DFT results

We ran r2SCAN+rVV10 on the (100) surface of zircon-type yttrium phosphate and found that its ionization energy is 7.56 eV.

We ran r2SCAN on Sc3Hf6Ir6PdPt2Bi3Sb6 (space group Imm2) and found that its decomposition energy (negative if stable) is 13 meV per atom and its cohesive energy of the solid is 5.86 eV per atom.

We ran r2SCAN on Ti$_{4}$Fe$_{3}$Co (space group Im$\bar{3}$m) and found that its crystal density is 6.64 g/cm^3, its decomposition energy (negative if stable) is 9 meV per atom, its cohesive energy of the solid is 4.95 eV per atom and its density of states at the Fermi energy is 0.48 per eV per atom.

We ran r2SCAN on Li$_{2}$NiAl$_{4}$ (space group Cmcm) and found that its G is 50 GPa and its Young's modulus (Y) is 122 GPa.

We ran HSE06 on Lu$_{3}$HfV$_{3}$OsB$_{16}$ (space group Pm) and found that its site magnetic moment (max.) is 1.01 μB and its μ$_{0M}$ is 0.04 T.

We ran Boltzmann equation in PET-OMat, on a structure that the potential relaxed and DFT didn't on nickel(II) oxide (NiO) (space group Fm$\bar{3}$m) (temperature: 300) (remark: without scattering by spins) and found that its κ$_{lat}$ along the b axis at 300 K from the phonon Boltzmann equation with a machine-learned potential is 33.04 W/m-K and its κ$_{L}$ along c at 300 K (MLIP-BTE) is 33.04 W/m-K. As measured, it has a thermal conductivity of 0.4 W/(cm K) (273 K).

When Cs5NiO2(O2)2 (space group P-1) is calculated with r2SCAN+U, the G is 8 GPa and the Young's modulus (Y) is 22 GPa.

When the (010) surface of Cs$_{4}$Fe$_{3}$AuAl$_{3}$H$_{18}$ (space group P2/m) (different surface termination, without spin polarization) is calculated with r2SCAN+rVV10, the E$_{surf}$ is 0.19 J/m².

When Ta$_{6}$GaAl$_{3}$ (space group Amm2) (spin-orbit: if heavy) is calculated with the bands' velocities (r2SCAN, with PBEsol's spin-orbit correction), the unscreened free-carrier plasma energy (r2SCAN meta-GGA, any SOC correction included) is 3.55 eV.

We ran r2SCAN on CaGaC3 (space group P63/mmc) and found that its bulk modulus B$_{0}$ is 115 GPa.

When Mg$_{6}$SnS$_{8}$ (space group Fm$\bar{3}$m) is calculated with HSE06, the magnetization M is 0.00 Bohr magnetons per atom.

We ran r2SCAN+rVV10 on CuCd$_{2}$GaTe$_{4}$ (space group I$\bar{4}$) and found that its G is 19 GPa and its Young's modulus (Y) is 51 GPa.

We ran r2SCAN on K2YHf2O2N3 (space group R-3m) and found that its formation energy is -2.15 eV per atom.

We ran PBEsol on the (20$\bar{2}$1) surface of Sc$_{2}$AsTe (space group P6$_{3}$/mmc) and found that its E$_{surf}$ is 0.98 J/m².

When PaVO$_{5}$ (space group Pbcm) (temperature: 300) is calculated with Boltzmann equation in PET-OMat, on a structure that the potential relaxed and DFT didn't, the ratio of coherences' conductivity κ$_{C}$ to total lattice thermal conductivity at 300 K (Boltzmann equation, machine-learned force field) is 6.44 %, the relative contribution of four-phonon processes to the scattering of heat-carrying modes at 300 K, from the Boltzmann transport equation with a machine-learned potential is 6.6 %, the κ-weighted median phonon MFP (MLIP, BTE, 300 K) is 15.0 nm, the a-axis lattice thermal conductivity at 300 K (BTE, machine-learned potential) is 6.67 W/m-K, the κ$_{lat}$ along the b axis at 300 K from the phonon Boltzmann equation with a machine-learned potential is 4.76 W/m-K and the κ$_{L}$ along c at 300 K (MLIP-BTE) is 5.90 W/m-K.

When Ba122 (BaFe$_{2}$As$_{2}$) (space group I4/mmm) is calculated with r2SCAN, the cell volume per atom is 21.5 A^3/atom. Experimentally, BaFe2As2 (I4/mmm) has a volume of 20.43 Å³/atom (293 K, diffraction).

We ran perturbation theory (r2SCAN) on BiInSnGeTe$_{6}$ (space group R3) (temperature: 900, bands: hse06, carriers: electrons, doping: 19) and found that its ε$_{∞}$ (AMSET input) is 13.7.

When RaNiO$_{3}$ (space group P6$_{3}$/mmc) is calculated with HSE06, the calculated direct band gap is 3.27 eV.

We ran r2SCAN+rVV10 on ScSeBr (space group Pmmn) and found that its magnetization M is 0.00 Bohr magnetons per atom.

We ran r2SCAN+rVV10 on Mg$_{3}$VS$_{4}$ (space group P$\bar{6}$m2) and found that its cell volume per atom is 17.0 A^3/atom.

When LiPtGa (space group P-3m1) (spin-orbit: if heavy) is calculated with the Boltzmann equation for a metal (r2SCAN, scaled by Ziman's formula, with PBEsol's spin-orbit correction), the electrical resistivity due to phonon scattering at 77 K in the Ziman approximation, using r2SCAN with any correction for spin-orbit interaction is 2.36 μΩ·cm.

When the (331) surface of C15 TaCr$_{2}$ (NSP calculation) is calculated with r2SCAN+rVV10, the WF is 4.18 eV.

When the (01$\bar{1}$2) surface of ZnPtO$_{3}$ (space group R3c) is calculated with r2SCAN (remark: may be polar), the E$_{surf}$ is 1.53 J/m².

We ran r2SCAN+rVV10 on the (010) surface of BaZn2As2 (space group Pnma) and found that its E$_{surf}$ is 0.82 J/m².